Calculated properties

Ca1 Ge2 S3 (I4/mmm, no. 139), on the lattice of CaSn2S3 by DFT (PBEsol) → calculated minimum vertical band gap 0.796 eV
antifluorite lithium selenide by PBE0 → calculated minimum vertical band gap 5.172 eV
ordered Cd0.375Zn0.625Te (R3m, no. 160) by MS-PBEl → calculated minimum vertical band gap 0.945 eV
Hf1 O6 Pb1 Zn2 (R3, no. 146) by DD-r2SCANH → calculated minimum vertical band gap 2.937 eV
Mg1 Pb4 S2 Se3 (R3m, no. 160) by GW (G₀W₀@r2SCAN) → calculated minimum vertical band gap 1.936 eV
ordered GaCl0.5Br2.5 (Pm, no. 6) by GW (G₀W₀@r2SCAN) (remark: doubtful: differences from other cells or methods may come from unequal k-meshes, smearings or other settings) → calculated minimum vertical band gap 6.494 eV
beta-lead(II) oxide (Pbcm, no. 57), +2.4% biaxial strain in the (100) plane by hybrid DFT (HSE06) → calculated minimum vertical band gap 3.261 eV; vs lab value: unstrained PbO (P4/nmm): smallest direct gap 2.84 eV (300 K, optical absorption)
Hg6 Se5 Te1 (P1, no. 1), on the lattice of Cd6TeSe5 by HSE12s → calculated minimum vertical band gap 1.014 eV
C4H5N3O5 (P-1), +1.5% biaxial strain in the (001) plane by DFT (LDA) → calculated minimum vertical band gap 2.764 eV
YInPb2O7 (Imma) by GW (G₀W₀@HSE06) → calculated minimum vertical band gap 1.643 eV
ordered PbS0.2Te0.8 (R-3m, no. 166) by DFT (r2SCAN) → calculated minimum vertical band gap 0.961 eV
Al1 Hg1 Sc1 Se2 Te2 (C2, no. 5) by DFT (PBEsol) → calculated minimum vertical band gap 1.086 eV
SO3 (P21/c), +6.75% shear strain between [001] and [010] by r2SCAN+D3(BJ) → calculated minimum vertical band gap 6.221 eV
Cl2 F1 La1 (P63/mmc, no. 194), -1.6% biaxial strain in the (0001) plane by HSE12s → calculated minimum vertical band gap 6.160 eV
As1 Ba4 I1 Te2 (I4/mmm, no. 139) by evGW@r2SCAN → calculated minimum vertical band gap 1.992 eV
monoclinic calcium carbide-III by hybrid DFT (HSE06) → calculated minimum vertical band gap 4.149 eV
La3CuGeS7 (P63), on the lattice of La3CuPbS7 by hybrid DFT (HSE06) → calculated minimum vertical band gap 2.918 eV, orientationally averaged effective hole mass (harmonic average) 1.158 m₀; vs lab value: unstrained La3CuGeS7 (P63): band gap 2.57 eV
C5H12O4 (I-4), at 4 GPa by MS-B86bl → calculated minimum vertical band gap 6.114 eV
4H-silicon carbide, +3.6% shear strain between [1-100] and [0001] by hybrid DFT (HSE06) → calculated minimum vertical band gap 4.338 eV, orientationally averaged effective hole mass (harmonic average) 0.584 m₀, E_strained − E_unstrained 7.140 meV/atom, shear stress component 6.183 GPa; vs lab value: unstrained SiC (3C, F-43m): smallest direct gap 5.8 eV (X5v-X1c critical point transition, assigned with band calculation, reflectivity); unstrained SiC (4H, P63mc): hole mass 1 m_e (300 K)
Sr5B3O9F (Cm) by DFT (PBEsol) → calculated minimum vertical band gap 3.826 eV
Cd2HgSe3 (Imm2) by GW (G₀W₀@HSE06) → calculated minimum vertical band gap 1.048 eV
C6H7NSe3 (P21/m, no. 11) by HSE06+D3 → calculated minimum vertical band gap 1.775 eV
InF3 (R-3c), on the lattice of IrF3 by HSE06@PBE → calculated minimum vertical band gap 6.722 eV
ordered Si0.5Ge0.5O2 (P-3m1, no. 164) by rVV10 → calculated minimum vertical band gap 3.533 eV